{"compound": "Nd8As7AtO32", "space_group": "P1, no. 1", "method": "r2SCAN meta-GGA", "cell volume per atom [Å³ per atom]": 13.5}
{"compound": "Sr7O(AsO4)4", "space_group": "R-3m", "method": "r2SCAN meta-GGA", "cell volume per atom [Å³ per atom]": 15.8}
{"compound": "Ba2CaWO6", "space_group": "Fm-3m", "method": "HSE06 hybrid DFT", "cell volume per atom [Å³ per atom]": 14.8, "measured": "Ba2CaWO6 (I4/m): volume = 14.76 Å³/atom (diffraction)"}
{"compound": "Sc3AsSe2", "space_group": "Immm, no. 71", "method": "r2SCAN meta-GGA", "cell volume per atom [Å³ per atom]": 20.5}
{"compound": "TlInGe4Se6S4", "space_group": "I-4, no. 82", "method": "r²SCAN+rVV10", "cell volume per atom [Å³ per atom]": 33.5}
{"compound": "LiB4", "space_group": "Cmmm, no. 65", "method": "r2SCAN meta-GGA", "cell volume per atom [Å³ per atom]": 9.3}
{"compound": "MoRe2As7", "space_group": "I4/mmm, no. 139", "method": "r²SCAN+rVV10", "cell volume per atom [Å³ per atom]": 16.9}
{"compound": "NiAs-type PtPb", "method": "r2SCAN meta-GGA", "cell volume per atom [Å³ per atom]": 22.3, "measured": "volume = 21.49 Å³/atom (diffraction)"}
{"compound": "Zr3AsSe", "space_group": "Pnma, no. 62", "method": "r2SCAN meta-GGA", "cell volume per atom [Å³ per atom]": 20.0}
{"compound": "MnZrN", "space_group": "P4/nmm, no. 129", "method": "r2SCAN meta-GGA", "cell volume per atom [Å³ per atom]": 12.9}
{"compound": "Ti15Ga5Sn4", "space_group": "I4/mcm, no. 140", "method": "r2SCAN meta-GGA", "cell volume per atom [Å³ per atom]": 17.4}
{"compound": "hafnium trisulphide", "space_group": "P21/m, no. 11", "method": "r²SCAN+rVV10", "cell volume per atom [Å³ per atom]": 20.4}
{"compound": "Lu2Y2C3", "space_group": "I-4, no. 82", "method": "r²SCAN+rVV10", "cell volume per atom [Å³ per atom]": 16.4}
{"compound": "Tl31Ga(P2O7)8", "space_group": "P3, no. 143", "system": "spin polarisation off", "method": "r2SCAN meta-GGA", "cell volume per atom [Å³ per atom]": 16.8}
{"compound": "RbBaPtAu2", "space_group": "Cmcm, no. 63", "method": "r2SCAN meta-GGA", "cell volume per atom [Å³ per atom]": 30.4}
{"compound": "SnGeO3", "space_group": "P-31c, no. 163", "method": "r2SCAN meta-GGA", "cell volume per atom [Å³ per atom]": 15.4}
{"compound": "Ba4TcO6", "space_group": "P4/mmm, no. 123", "method": "r2SCAN meta-GGA", "cell volume per atom [Å³ per atom]": 17.7}
{"compound": "Ti2MoCu", "space_group": "P4/mmm", "method": "r2SCAN meta-GGA", "cell volume per atom [Å³ per atom]": 15.1}
{"compound": "Sc9ThN10", "space_group": "P4/m, no. 83", "method": "r2SCAN meta-GGA", "cell volume per atom [Å³ per atom]": 12.1}
{"compound": "ThCr2Si2-type SrCo2Si2", "space_group": "I4/mmm, no. 139", "method": "DFT (PBEsol)", "cell volume per atom [Å³ per atom]": 15.9}
{"compound": "Sr3GeO5", "space_group": "P4/ncc, no. 130", "method": "r²SCAN+rVV10", "cell volume per atom [Å³ per atom]": 15.1}
{"compound": "SiNH", "space_group": "Pca21, no. 29", "method": "r²SCAN+rVV10", "cell volume per atom [Å³ per atom]": 11.1}
{"compound": "TaWAu", "space_group": "P4/nmm, no. 129", "method": "DFT (PBEsol)", "cell volume per atom [Å³ per atom]": 16.6}
{"compound": "Li4GaAl3O8", "space_group": "R-3m, no. 166", "method": "r2SCAN meta-GGA", "cell volume per atom [Å³ per atom]": 8.1}
{"compound": "K16Mo7O29", "space_group": "Pm", "method": "r2SCAN meta-GGA", "cell volume per atom [Å³ per atom]": 19.3}
{"compound": "Ge16O", "space_group": "Cm", "system": "no spin", "method": "r2SCAN meta-GGA", "cell volume per atom [Å³ per atom]": 22.2}
{"compound": "In8W7Se14S8", "space_group": "R3, no. 146", "method": "r2SCAN meta-GGA", "cell volume per atom [Å³ per atom]": 26.3}
{"compound": "NaCa4B3N6", "space_group": "R-3m, no. 166", "method": "r2SCAN meta-GGA", "cell volume per atom [Å³ per atom]": 14.0}
{"compound": "RbTaNb12O33", "space_group": "Pmmm, no. 47", "method": "r2SCAN meta-GGA", "cell volume per atom [Å³ per atom]": 15.3}
{"compound": "Cs3Ga13As10", "space_group": "R-3, no. 148", "method": "r²SCAN+rVV10", "cell volume per atom [Å³ per atom]": 24.2}
{"compound": "PdTi9O20", "space_group": "I-4", "method": "r²SCAN+U", "cell volume per atom [Å³ per atom]": 11.5}
{"compound": "Ir7Cu", "space_group": "Fm-3m, no. 225", "method": "r2SCAN meta-GGA", "cell volume per atom [Å³ per atom]": 14.0}